Task: estimate the HSE06@PBE result for chalcopyrite MgSiN2 (space group I-42d) (+3% uniaxial strain along [110], other dimensions held).
Answer: computed bandgap energy 4.77 eV
Measurements on unstrained MgSiN2 (Pna21) find a band gap of 5.6 eV (X-ray emission and absorption).

Q: What does PBEsol0 give for Hf3ZrO8 (space group Pmm2, orthorhombic)?
A: The computed bandgap energy is 6.82 eV.

Q: What does HSE06 give for STO (SrTiO3) (space group Pm-3m, cubic) (lattice fixed to that of SrHfO3)?
A: The computed bandgap energy is 2.84 eV.
In experiments on unstrained SrTiO3 (Pm-3m), the band gap is 3.2 eV (powder, photoelectrochemical photocurrent spectrum).

Q: What does PBE0 give for Li2In2SeS3 (space group C2, monoclinic)?
A: The computed bandgap energy is 3.70 eV.

Q: What does optB88-vdW give for Ti2NbN3 (space group I4/mmm, tetragonal) (+1.2% (001) biaxial strain)?
A: The computed bandgap energy is 0.00 eV.

Task: estimate the PBEsol result for YGaAl2O6 (space group R3) (on the lattice of ScGaAl2O6).
Answer: computed bandgap energy 4.69 eV

Q: What does revPBE give for LaPd2Ge2 (space group I4/mmm, tetragonal)?
A: The computed bandgap energy is 0.00 eV.
When it is measured, the band gap is 0 eV (a metal, no gap).

Q: What does HSE06@PBE give for MgZn2Se3 (space group P3m1, trigonal) (at p = 2 GPa)?
A: The computed bandgap energy is 2.52 eV.

Q: What does SCAN give for an isolated sheet of tin dioxide (SnO2)?
A: The computed bandgap energy is 3.32 eV.

Task: estimate the rev-vdW-DF2 result for GeSn3C6 (space group R3m, rhombohedral).
Answer: computed bandgap energy 0.00 eV

Q: What does rSCAN give for KLiNb2O6 (space group C2, monoclinic)?
A: The computed bandgap energy is 3.95 eV.

Q: What does non-SCC DFTB+LJ (tight binding) give for boron nitride (BN) (space group Fmm2, orthorhombic)?
A: The computed bandgap energy is 3.73 eV.
Measurements on BN (phase not stated) find a band gap of 6.4 eV (300 K, indirect).

Q: What does r2SCAN give for Ge2As2Te5 (space group P-3m1, trigonal) (at p = 0.5 GPa)?
A: The computed bandgap energy is 0.23 eV.

Task: estimate the PW91 result for trigonal platinum dibismuthide (space group P31m, trigonal) (+2.4% (0001) biaxial strain).
Answer: computed bandgap energy 0.00 eV
Measurements on unstrained PtBi2 (trigonal layered, P31m) find a band gap of 0 eV (metallic, no gap).

Q: What does LDA give for Ta2VTiSi4 (space group Pmm2, orthorhombic) (under +6.75% shear between [010] and [001])?
A: The computed bandgap energy is 0.00 eV.

Task: estimate the WC result for HfZrGe2O8 (space group P2, monoclinic).
Answer: computed bandgap energy 3.54 eV

Task: estimate the HSE06 result for K3NaCr2O8 (space group P-3m1) (+3% uniaxial strain along [0001]).
Answer: computed bandgap energy 4.40 eV

Task: estimate the r2SCAN result for TiMoN2 (space group R-3m, rhombohedral) (at p = 3 GPa).
Answer: computed bandgap energy 0.00 eV

Q: What does PBE give for an isolated sheet of molybdenum disulphide (MoS2) (lattice fixed to that of MoSe2)?
A: The computed bandgap energy is 0.77 eV.

Task: estimate the B3LYP result for Al4PN3 (space group P-43m, cubic) (remark: doubtful: the step to a band edge, which was taken from another method's bands, may not hold here).
Answer: computed bandgap energy 1.16 eV

Q: What does HSE06@PBE give for gallium nitride (GaN) (space group P63/mmc, hexagonal)?
A: The computed bandgap energy is 2.20 eV.
In the lab, GaN (wurtzite, P63mc) shows a band gap of 3.4 eV (at Γ).

Q: What does HSE06@PBE give for Cs2KInI6 (space group Fm-3m) (+2.4% biaxial strain in the (001) plane)?
A: The computed bandgap energy is 2.10 eV.

Task: estimate the LDA result for TaHfW2N4 (space group Cm, monoclinic).
Answer: computed bandgap energy 0.00 eV

Task: estimate the PBE result for an isolated sheet of CaZnCl4 (ε_biax = +1.5% in plane).
Answer: computed bandgap energy 3.95 eV

Q: What does r2SCAN give for rock-salt MgSe (space group Fm-3m)?
A: The computed bandgap energy is 2.48 eV.
Experiment gives MgSe (zinc blende, F-43m) a band gap of 4.05 eV (300 K).

Q: What does PBE give for In2GaAlO6 (space group R3, rhombohedral) (+3% (0001) biaxial strain)?
A: The computed bandgap energy is 1.85 eV.

Q: What does PBE0@PBE give for rock-salt lead telluride (at p = 3 GPa)?
A: The computed bandgap energy is 1.31 eV.
Experimentally, PbTe (Fm-3m) at ambient pressure has a band gap of 0.3 eV (298 K).

Q: What does HSE06 give for cubic silver(I) oxide (-1.5% (001) biaxial strain)?
A: The computed bandgap energy is 1.20 eV.
Experiment gives Ag2O (Pn-3m) a band gap of 1.46 eV (p-type).

Task: estimate the PBE0@PBE result for In2GaYN4 (space group Cm, monoclinic).
Answer: computed bandgap energy 1.89 eV

Q: What does LDA give for cinnabar-type mercury selenide?
A: The computed bandgap energy is 0.57 eV.
When HgSe (F-43m) is measured, the band gap is 0.0 eV (zero-gap material).

Q: What does r2SCAN give for LaAgO2 (space group R-3m, rhombohedral)?
A: The computed bandgap energy is 3.34 eV.

Task: estimate the TPSS result for cubic perovskite PTO.
Answer: computed bandgap energy 1.66 eV